Computed values

DFT-r2SCAN gives BiAgLa₂S₅ (Pnma, #62) a calculated least direct gap of 1.56 eV and a calculated band gap with spin-orbit coupling of 1.36 eV.
DFT-HSE06 predicts that V₃AsO₉ (Cc, #9) has a calculated least direct gap of 3.40 eV and a calculated band gap with spin-orbit coupling of 3.40 eV.
DFT-HSE06 predicts that Bi₂LaO₄Br (P4/mmm, #123) has a calculated least direct gap of 2.87 eV, a calculated band gap with spin-orbit coupling of 1.86 eV and a calculated least direct gap with spin-orbit coupling of 2.67 eV.
DFT-HSE06 predicts that SrLi₂SiO₄ (I4̄2m, #121) has a calculated least direct gap of 7.41 eV and a calculated band gap with spin-orbit coupling of 6.94 eV.
DFT-HSE06 predicts that post-perovskite IrCaO₃ has a calculated least direct gap of 0.72 eV.
DFT-HSE06 gives Cr₂K₂AsSe₆ (C2/m, #12) a calculated least direct gap of 1.02 eV.
DFT-HSE06 predicts that Sr₂V₂O₁₃Se₃ (P2₁/c, #14) has a calculated least direct gap of 4.04 eV and a calculated band gap with spin-orbit coupling of 3.99 eV. Measurements on it find a band gap of 2.96 eV (powder, UV-vis diffuse reflectance).
DFT-HSE06 gives ordered Sr₀.₇₅Ca₀.₂₅S (P4/mmm, #123) a calculated least direct gap of 3.41 eV and a calculated band gap with spin-orbit coupling of 3.37 eV.